DFT results

tetragonal NbRuGe2 [I-4m2, tetragonal] was studied in PBE (remark: doubtful: it includes the strain energy of another functional's geometry), where its energy of formation equals -0.08 eV per atom.
Within LDA, B1 CsF is found to have a Poisson's ratio (Hill average) of 0.340, a longitudinal speed of sound in a polycrystal of 3.149 km/s, a transverse speed of sound in a polycrystal of 1.550 km/s and an elastic Debye temperature of 178.2 K. In the lab, it shows a Poisson's ratio of 0.318 (Voigt-Reuss-Hill average of Haussühl's measured elastic constants) and a Debye temperature of 245 K.
Within r2SCAN, orthorhombic Nb2IrCu [Pmm2, orthorhombic] (on the lattice of Mo2IrCu) is found to have a calculated band gap of 0.00 eV.
Heusler TiNi2Sn (at 2 GPa) was studied in PET-OMAD-S (machine-learned potential), where its volume equals 13.6 Å³ per atom. In the lab, TiNi2Sn (Fm-3m) at ambient pressure shows a volume of 14.11 Å³/atom (diffraction).
tetragonal ZrTi2TaN4 [P4mm, tetragonal] was studied in revPBE, where its volume equals 10.8 Å³ per atom.
2H-AgGaO2 was studied in PET-OMAD-S (machine-learned potential), where its bulk modulus equals 148 GPa. As measured, AgGaO2 (3-layer polytype, R-3m) has a bulk modulus of 169 GPa (powder, synchrotron XRD to 9.7 GPa).
Within LDA (VWN), T2-MgAl2C2 [P-3m1, trigonal] (-2% uniaxial strain along [11-20]) is found to have a calculated band gap of 1.69 eV.
hexagonal Ag2O [P-3m1] was studied in PBEsol, where its resistivity times mean free path, ρλ (in the basal plane) equals 10.14 10⁻¹⁶ Ω m² and its resistivity times mean free path, ρλ (along c) equals 10.07 10⁻¹⁶ Ω m².